Calculated properties

| crystal | symmetry | case | experiment | method | remark | bulk modulus K [GPa] |
|---|---|---|---|---|---|---|
| PbHgTe2 | P4/mmm, no. 123 | on the lattice of CdHgTe2 | - | PBEsol | - | 81 |
| Ti3MoAl8 | Imm2 | - | - | MACE-MPA-0 (machine-learned potential) | - | 131 |
| fluorite-type lutetium dihydride | - | - | - | PBEsol | - | 98 |
| aleksite (PbBi2S2Te2) | - | - | - | LDA | - | 48 |
| InAlNSb | P3m1 | - | - | PBEsol | - | 71 |
| lead indium niobate | Amm2, no. 38 | - | - | PBEsol | - | 94 |
| ScGaAlN3 | Imm2, no. 44 | - | - | MACE-MPA-0 (machine-learned potential) | - | 213 |
| Ti2NbPt | Fm-3m, no. 225 | - | - | PET-OMat-S (machine-learned potential) | - | 167 |
| RbPb2AsBr2 | P-6m2 | - | - | PET-OMat-S (machine-learned potential) | - | 25 |
| ordered Cs0.5Na0.5PbF3 | R3, no. 146 | - | - | PBE | - | 32 |
| tantalum arsenide | P63/mmc, no. 194 | - | - | MACE-MPA-0 (machine-learned potential) | - | 226 |
| CSi3 | Fmm2, no. 42 | - | - | PET-OMat-S (machine-learned potential) | - | 119 |
| cubic perovskite BaFeO3 | - | - | bulk modulus = 120 GPa (powder X-ray diffraction in a diamond-anvil cell to 50 GPa) | r²SCAN | - | 160 |
| ordered Hg0.25Zn0.75S0.5Se0.5 | Cm, no. 8 | - | - | Stillinger-Weber (force field) | - | 73 |
| Ru2FeTa | Fm-3m, no. 225 | - | - | PBEsol | - | 259 |
| LiVTe2 | R-3m, no. 166 | - | - | PET-OMat-S (machine-learned potential) | - | 33 |
| Y2ScBN4 | I4/mmm, no. 139 | - | - | PBE | - | 134 |
| In2CS | P3m1, no. 156 | - | - | PET-OMAD-S (machine-learned potential) | - | 69 |
| SrMnPb2 | I4/mmm, no. 139 | - | - | PET-OMat-S (machine-learned potential) | not the ground state | 27 |
| ordered W0.25Mo0.75S2 | Pmm2, no. 25 | - | - | GFN1-xTB (tight binding) | doubtful: it relaxed to a cell whose proportions differ from the given one's by over 8% | 56 |
| Al4PAs3 | Pmm2 | - | - | PBEsol | - | 76 |
| CdMnTe2 | P4/mmm | - | Cd0.5Mn0.5Te (alloy, zincblende, F-43m): bulk modulus = 40 GPa (ultrasonic) | PBE | not the ground state | 49 |
| L12 scandium trialuminide | Pm-3m, no. 221 | - | bulk modulus = 91.5 GPa (L12 ordered cubic, 298 K) | SevenNet-l3i5 (machine-learned potential) | - | 84 |
| MnCoPd | P3m1 | - | - | SevenNet-0 (machine-learned potential) | - | 276 |
| ZrAl | P4/mmm, no. 123 | - | - | PBEsol | - | 110 |
| K2LaLuTe4 | C2/m, no. 12 | - | - | MACE-MPA-0+D3(BJ) (machine-learned potential) | - | 27 |
| SiSSe | P3m1, no. 156 | on the lattice of GeSSe | - | PBE+D3(BJ) | - | 30 |
| Sn2PbSi5 | Cmm2 | - | - | PET-OMAD-S (machine-learned potential) | - | 61 |
| ordered GeS0.5Se0.5 | P4/mmm, no. 123 | - | - | optB88-vdW | - | 59 |
| NaAlGe | F-43m | - | - | PBEsol | - | 48 |
| Ta2MoCN2 | Amm2, no. 38 | - | - | PET-MAD-S 1.6 (machine-learned potential) | - | 294 |
| Ga3PAs2 | P3m1, no. 156 | - | - | GFN1-xTB (tight binding) | - | 60 |